When VBa$_3$Se$_5$ (P6$_3$/mcm) is calculated with r2SCAN+rVV10, the bulk modulus is 41 GPa.
We ran r²SCAN on La3VO7 (Pnma) and found that its net magnetic moment is 0.00 μB per atom.
When Mo$_2$PtN$_3$ (P-6m2) is calculated with r²SCAN, the formation energy is -0.46 eV per atom.
We ran HSE on MgSi$_2$B$_{12}$ (Imma) and found that its computed band gap is 1.19 eV.
When Ga$_2$Cs$_3$BTe$_2$S$_4$ (P-1) is calculated with r2SCAN+rVV10, the volume is 36.7 Å³ per atom.
When HfThO$_4$ (P2/c) is calculated with r²SCAN, the electronic permittivity is 4.41, the lowest optical vibration at Γ is 104 cm⁻¹ and the highest vibration at Γ, with the longitudinal shift is 704 cm⁻¹.
When Hf$_5$Ge$_2$Si$_3$O$_{20}$ (I-4) is calculated with r²SCAN, the net magnetic moment is 0.00 μB per atom.
When Zn$_2$GaO$_5$B (Pbam) is calculated with r²SCAN, the density is 5.64 g/cm³, the energy above competing phases is 35 meV/atom and the cohesive energy is 4.94 eV/atom.
We ran r2SCAN0 on Al$_2$BiAsO$_6$ (P-1) and found that its formation energy is -2.32 eV per atom.
We ran r²SCAN on NaHfTi2N4 (R-3m) and found that its shear modulus is 111 GPa and its Young's modulus is 272 GPa.
We ran HSE on Sn$_{20}$Zn$_{19}$CdN$_{40}$ (P1) and found that its computed band gap with spin-orbit coupling is 1.38 eV, its density is 6.57 g/cm³ and its energy above competing phases is 40 meV/atom.
We ran HSE on Ba$_2$CO$_4$ (Pnma) and found that its computed band gap is 6.05 eV.
When CuF$_2$ (copper difluoride) (Pnnm) is calculated with r2SCAN+rVV10, the bulk modulus is 55 GPa.
We ran r2SCAN+rVV10 on NiHgF$_6$ (R-3) and found that its shear modulus is 16 GPa and its Young's modulus is 43 GPa.
We ran the study of a defect (r2SCAN, against HSE06's band edges) on the hydrogen interstitial in BiGa$_8$As$_7$ (F-43m) and found that its defect's formation energy in mid-gap, under the growth that favours it is 1.94 eV.
We ran r2SCAN+rVV10 on Ga3AlO6 (Pna21) and found that its volume is 9.8 Å³ per atom.
We ran r²SCAN on L12 Pd$_3$Fe (Pm-3m) and found that its net magnetic moment is 1.11 μB per atom. In experiments on it, the saturation moment per atom is 1.09 μB (experimental moment per formula unit).
We ran r²SCAN on the (10-13) surface plane of MoN (molybdenum mononitride) (P6$_3$/mmc) and found that its surface energy is 2.21 J/m².
When KAcTe2 (R-3m) is calculated with DD-r2SCANH with spin-orbit coupling, the computed band gap is 2.81 eV.
We ran r²SCAN on MoVTiN$_3$ (P-6) and found that its volume is 9.9 Å³ per atom.
When Na$_3$GeTeSe$_2$ (P2$_1$/c) is calculated with r2SCAN+rVV10, the formation energy is -0.93 eV per atom.
We ran r²SCAN on VMg$_3$S$_4$ (Cmmm) and found that its density is 3.04 g/cm³, its energy above competing phases is 32 meV/atom and its cohesive energy is 4.26 eV/atom.
When fluorine substituting for oxygen in Be$_2$Sr$_3$Ba$_3$O$_8$ (R32) is calculated with the study of a defect in HSE06 (with r2SCAN's lattice and size correction), the dopant donor level below the conduction-band bottom, by HSE06 is 0.32 eV and the defect's deepest level by HSE06, from the nearer band edge is 0.32 eV.
We ran r2SCAN+rVV10 on the (0001) surface plane of AlTe (aluminium monotelluride) (P-6m2) and found that its semilocal electron affinity is 3.70 eV and its semilocal ionisation energy is 4.59 eV.
We ran r2SCAN+rVV10 on GaCoS$_3$ (P321) and found that its volume is 18.4 Å³ per atom.
When an AlRuTi$_2$(001) slab (Pmma) (slab: large) is calculated with r²SCAN, the adsorption energy of Cl by r2SCAN is -2.05 eV, the adsorption energy of OH by r2SCAN is -1.96 eV and the adsorption energy of Cl less that of OH by r2SCAN is -0.09 eV.
When the (100) surface of MgCdZn3O5 (Pna21) is calculated with r²SCAN, the surface energy is 1.11 J/m².
When PbCdI4 (P21/c) (ion: Mn2+) is calculated with a hybrid's calculation of manganese's light (HSE06 ΔSCF on r2SCAN+U's structure, scaled to measurement), the energy of Mn²⁺'s emission is 2.22 eV.
When Ir$_8$Cu$_4$Te$_{15}$ (P3m1) is calculated with r2SCAN+rVV10, the computed band gap is 0.00 eV.
When Al$_4$AgBaSi$_2$ (R-3m) is calculated with GGA-PBEsol, the shear modulus is 34 GPa and the Young's modulus is 87 GPa.
We ran r²SCAN on the (100) surface of BaSrSiO4 (P21/c) and found that its surface energy is 0.95 J/m².
We ran r²SCAN on Tb4Ru7Si6 (Im-3m) and found that its bulk modulus is 156 GPa.